ZnSnO3 in Pnma
functional: PBEsol
relative energy vs. the C2/m polymorph: 2.10 meV/atom

BaPb in Cmcm, +1.6% biaxial strain in the (001) plane
functional: PBEsol
distance from lead to the furthest atom in its first coordination sphere: 3.103 Å
strain component in the direction normal to (001): -1.021 %

VTaO4 in I41md
functional: PET-OMat-S (machine-learned potential)
mean atomic volume: 11.5 Å3/atom

hcp Pd, started as hcp
functional: EAM (force field)
mean atomic volume: 14.7 Å3/atom
observed: Pd (Fm-3m): volume 14.71 Å³/atom (diffraction)

VS2 in Pa-3, +2% biaxial strain in the (001) plane, other dimensions held
functional: revPBE
net magnetic moment μ: 0.51 μ_B/atom

Bi4AsO4I in C2/m
functional: r²SCANh
calculated band-gap energy: 0.94 eV

Cd6SeS2Te3 in P31m
functional: HSE06
calculated direct gap E_g,dir: 1.003 eV

GeSe, two-dimensional structure
functional: r2SCAN
electron affinity (EA): 3.35 eV